Simulation summary

With r2SCAN meta-GGA, we obtain for rubidium carbide (RbC) (space group P6̄2m, #189) a low-frequency dielectric constant of 8.
Calculations on Na₆OPo₂ (space group P3̄m1, #164) with r2SCAN meta-GGA yield a low-frequency dielectric constant of 12.
With GGA-PBEsol, we obtain for Cs₄Au₂SbP (space group Amm2, #38) (remark: doubtful) a low-frequency dielectric constant of 14.
With r²SCAN+D3(BJ), we obtain for wolframite-type magnesium molybdate (at 6 GPa) a low-frequency dielectric constant of 14. In experiments on MgMoO4 (C2/m) at ambient pressure, the static permittivity is 7 (polycrystal, microwave measurement).